Simulation summary

La$_3$FeGaS$_7$ (lanthanum iron gallium sulfide) (space group P6$_3$, hexagonal), non-spin-polarized
functional: HSE06 hybrid DFT
calculated minimum vertical band gap: 3.201 eV

potassium trisulfide (K$_2$S$_3$) (space group Cmc2$_1$, orthorhombic), +0.8% axial strain in the [100] direction
functional: GW (G0W0@r2SCAN)
calculated minimum vertical band gap: 3.279 eV

Ba$_3$Sc$_2$Bi$_4$ intermetallic (space group C2/m, monoclinic)
functional: GW (G0W0@PBE)
calculated minimum vertical band gap: 1.143 eV

Ba$_2$PdS (barium palladium sulfide) (space group R$\bar{3}$m, rhombohedral), in the unit cell of Ba$_2$PdSe
functional: HSE06 hybrid DFT
calculated minimum vertical band gap: 1.215 eV
Voigt–Reuss–Hill shear modulus: 17.24 GPa
polycrystalline Young's modulus (Hill): 42.71 GPa
elastic tensor component C$_{11}$: 48.98 GPa
elastic tensor component C$_{12}$: 14.94 GPa
elastic tensor component C$_{13}$: 16.64 GPa

As3 B2 Ga1 (space group Imm2, orthorhombic), in the unit cell of GaB$_2$P$_3$
functional: TASK
calculated minimum vertical band gap: 1.113 eV

Al1 Cl4 Ga3 S4 (space group Cm, monoclinic)
functional: rVV10
calculated minimum vertical band gap: 2.829 eV

CuAu-type copper indium sulfide, +0.5% axial strain in the [110] direction
functional: r2SCAN0
calculated minimum vertical band gap: 2.106 eV
median optical transition energy E$_{med}$: 7.080 eV
observed: unstrained CuInS2 (I-42d): band gap 1.5 eV (optical absorption and thermoreflectance)

Br1 I1 Sn1 (space group Pnma, orthorhombic), ε$_{biax}$ = +0.5% in the (001) plane
functional: evGW0@PBEsol
calculated minimum vertical band gap: 3.413 eV

M-carbon (C)
functional: HSE06@PBE
calculated minimum vertical band gap: 5.633 eV
observed: C (diamond, Fd-3m): smallest direct gap 7.35 eV

C$_6$H$_{10}$F$_6$N$_2$Si (space group P2/c, monoclinic)
functional: HSE06+D3
calculated minimum vertical band gap: 5.595 eV

Cl5 H2 In1 (space group P1, triclinic)
functional: rev-vdW-DF2
calculated minimum vertical band gap: 3.164 eV

Na$_2$ZnSnS$_4$ (sodium zinc tin sulfide) (space group I$\bar{4}$2m, tetragonal)
functional: r2SCANh
calculated minimum vertical band gap: 2.598 eV
median optical transition energy E$_{med}$: 7.296 eV
observed: Na2ZnSnS4 (tetragonal, I-4): band gap 3.1 eV

B1 Ga3 P4 (space group I$\bar{4}$2m, tetragonal), under an applied pressure of 12 GPa
functional: DFT (PBEsol)
calculated minimum vertical band gap: 0.916 eV

Al1 B4 N5 (space group I$\bar{4}$, tetragonal)
functional: HSE06 hybrid DFT
calculated minimum vertical band gap: 6.127 eV

Mg$_2$ZnCdO$_4$ (magnesium zinc cadmium oxide) (space group C2/m, monoclinic), in the unit cell of Mg$_2$ZnGeO$_4$
functional: HSE06 hybrid DFT
calculated minimum vertical band gap: 3.880 eV
median optical transition energy E$_{med}$: 10.74 eV

In4Al2Sb3As3 (space group P-4m2)
functional: HSE06 hybrid DFT
calculated minimum vertical band gap: 0.501 eV

Al6Se5S (space group P3m1)
functional: DD-PBE0
calculated minimum vertical band gap: 3.213 eV

Ge4 Se1 Te3 (space group Pmc2$_1$, orthorhombic), ε$_{biax}$ = +3% in the (001) plane
functional: evGW0@r2SCAN
calculated minimum vertical band gap: 0.677 eV

β-cristobalite-type germania (space group I$\bar{4}$2d, tetragonal)
functional: HSE06 hybrid DFT
calculated minimum vertical band gap: 6.031 eV
observed: GeO2 (rutile, P42/mnm): band gap 4.68 eV (10 K, optical absorption)

Cs4 Na2 P1 Sb1 (space group P$\bar{6}$m2, hexagonal)
functional: r2SCAN0
calculated minimum vertical band gap: 1.759 eV

tetragonal silicon disulfide
functional: LMBJ
calculated minimum vertical band gap: 4.265 eV

La4NiO8 (space group Cmmm)
functional: HSE06 hybrid DFT
calculated minimum vertical band gap: 2.355 eV
hole eff. mass (directional harmonic avg.): 3.606 mₑ

C$_6$H$_2$I$_2$N$_2$O (space group P2$_1$2$_1$2$_1$, orthorhombic)
functional: HSE06+D3(BJ)
calculated minimum vertical band gap: 2.586 eV
hole eff. mass (directional harmonic avg.): 2.071 mₑ

Hg2 S6 Se1 Te1 Zn6 (space group Imm2, orthorhombic)
functional: revPBE0
calculated minimum vertical band gap: 2.398 eV

Al$_2$TaNbO$_8$ (aluminum tantalum niobium oxide) (space group P2, monoclinic)
functional: HSE06 hybrid DFT
calculated minimum vertical band gap: 5.129 eV
median optical transition energy E$_{med}$: 10.26 eV

Br1 I1 In2, sheet
functional: HSEsol
calculated minimum vertical band gap: 2.543 eV

Bi1 Ca2 Cd1 P1 (space group Cmc2$_1$, orthorhombic), uniaxial strain ∥ [100]: -2.25%, transverse dimensions constant
functional: GW (G0W0@r2SCAN)
calculated minimum vertical band gap: 0.939 eV

CsAuSe2 (space group P4/mbm), at 1.5 GPa
functional: HSE12
calculated minimum vertical band gap: 2.422 eV

S1 Se5 Sn1 Zr2 (space group P3m1, trigonal)
functional: HSE06+D3(BJ)
calculated minimum vertical band gap: 1.724 eV

ZnSb2O6 (space group C2/m), at 5 GPa
functional: HSE06 hybrid DFT
calculated minimum vertical band gap: 2.818 eV
observed: ZnSb2O6 (P42/mnm) at ambient pressure: band gap 3.31 eV (single crystal, 295 K, UV-vis absorption edge)

Rb4Al5In (space group Imm2), -1% biaxial strain in the (001) plane
functional: HSE06 hybrid DFT
calculated minimum vertical band gap: 0.644 eV

Sr4GeTeSe4 (space group I4/m)
functional: DFT (PBEsol)
calculated minimum vertical band gap: 1.444 eV